Computed values

alpha-Sn by PBE0 (remark: without LO-TO splitting) => highest optical phonon frequency at Γ 193 cm-1 [lab value: Sn (diamond cubic (alpha-Sn), Fd-3m): highest zone-centre phonon = 198 cm⁻¹ (film, 300 K, Raman spectroscopy)]